First-principles data

LDA predicts that Cr (Im-3m) (remark: doubtful) has a density of states within about 0.4 eV of the Fermi energy of 0.737 states/eV per atom, a Drude ħω_p (rms average over x, y and z) of 7.441 eV and a mean ρ0 × λ over crystal directions of 5.618 10⁻¹⁶ Ω m².
WC gives In3PAsSb(010) surface (Cm) (4.4 Å thick film) an EA of 3.4 eV.
MACE-MPA-0 (machine-learned potential) gives Sn3SiO8 (C2) a volume of 13 Å3/atom.
r²SCAN gives a neutral Si-on-C antisite defect (SiC) (next to 1 Hf and 3 Si) in HfSi4C5 (I-4) (supercell of 40 atoms) an average outward displacement of the defect's nearest neighbors of 0.336 angstrom and a maximum host-atom displacement Δr_max of 0.674 angstrom.
rev-vdW-DF2 predicts that Br substituting for S (BrS) in TaMoSSe3 (P3m1) (1 out of 4) has a substitutional energy of 0.8 eV.
When SiO2 (P41212) is measured, the volume is 14.40 Å³/atom (338 K, diffraction). PBE predicts that α-cristobalite SiO2 (P4_12_12) has a volume of 15 Å3/atom.
PBE+U predicts that Mn2ZrSnO6 (R3) has a highest spin magnetic moment among all atomic sites of 4.625 μB.
LAK gives a neutral missing Sn atom (VSn) (site 1 of 2) in Sn2Ge3Si3 (Pm) (32-atom supercell, elemental reference states) (remark: doubtful: it includes the strain energy of another functional's geometry) a formation enthalpy of 2.0 eV.
r²SCAN gives Na3PN2O6(010) surface (Imm2) (10.5 Å thick film) a calculated Eg (direct) of 2.805 eV.
r²SCAN predicts that MgZn4O5 (Cm) has a lattice parameter a of 10.69 angstrom, a unit-cell parameter b of 3.231 angstrom and a length of lattice vector c of 7.893 angstrom.
As measured, GaAs (F-43m) has a surface energy of 0.87 J/m² ((110) face, fracture energy, fracture experiments). PBE+D4 predicts that wurtzite GaAs(11-20) surface (P6_3mc) (6.0 Å thick film) (remark: doubtful: it includes the strain energy of another functional's geometry) has a specific surface energy of 0.8 J/m^2.
HSE06@PBE gives HfOS(001) surface (P2_13) (11.3 Å thick film) a calculated energy gap of 3.3 eV.